Computed values

We ran r2SCAN on rock-salt NbC and found that its electronic DOS in a window of about ±0.4 eV centered on the Fermi energy is 0.353 states/eV per atom.
When MgMnGe (P4/nmm) is measured, the ordered moment is 3.3 μB (for Mn, give or take 0.1, if the moments lie in the basal plane, at 2 K, by neutron diffraction). We ran PBE+D2 on MgMnGe (P4/nmm) and found that its electronic DOS in a window of about ±0.2 eV centered on the Fermi energy is 0.535 states/eV per atom, its spin polarization near EF is -21.07 % and its maximum site-projected spin moment is 2.022 μ_B.
When a 2D form of BiCrS2Br2 (Pmm2) (2L) is calculated with rev-vdW-DF2, the average nearest-neighbor distance is 2.592 Å, the separation of the outermost nuclei along the surface normal is 14.65 Å and the mean layer spacing is 8.355 Å.
When a neutral Ta-on-Mo antisite (site 1 of 2) in TaMoN2 (P-3m1) (32-atom cell, from the pure elements) is calculated with PET-OMat-S (machine-learned potential), the defect formation enthalpy ΔHf is -1.0 eV.
We ran PET-OMAD-S (machine-learned potential) on the (1 1 0) facet of behierite (BTaO4) (6.6-Å-thick slab) and found that its surface energy σ is 1.7 J m⁻².
Experiment gives TiO2 (brookite, Pbca) a mean surface energy of 1 J/m² (calorimetry). When a (0 1 0)-oriented brookite TiO2 surface (9.3-Å-thick slab) is calculated with SevenNet-l3i5 (machine-learned potential), the surface energy σ is 0.8 J m⁻².
When a (0 0 1)-oriented ZrTi2N3 surface (Immm) (9.2-Å-thick slab) is calculated with LDA, the work function φ is 3.7 eV.
In experiments on BiSbTe3 (R-3m), the hole mass is 0.14 m_e (single crystal, cyclotron mass, p-type metallic sample, Shubnikov-de Haas oscillations). When BiSbTe3 (P2/m) is calculated with r²SCAN+D4, the direction-averaged hole mass mh (harmonic mean) is 0.131 m_e.
When Mg3ZnCd4S8 (Pm) is calculated with PET-OMAD-S+D3(BJ) (machine-learned potential), the bulk modulus is 64 GPa.
We ran MACE-MPA-0 (machine-learned potential) on a substitutional B impurity at the C site (site 4 of 4) in Si8C5Ge3 (P-4) (1 in every 10 substituted) and found that its substitution energy is -0.1 eV.
We ran PBEsol on a neutral missing Ge atom (site 3 of 3) in Ge3Sn2SiN8 (Pm) (calculated in a cell of 28 atoms) (remark: doubtful) and found that its maximum site-projected spin moment is 0.650 μ_B.
When GdNiSi (P4/nmm) is calculated with PBEsol, the volume is 17 A^3/atom.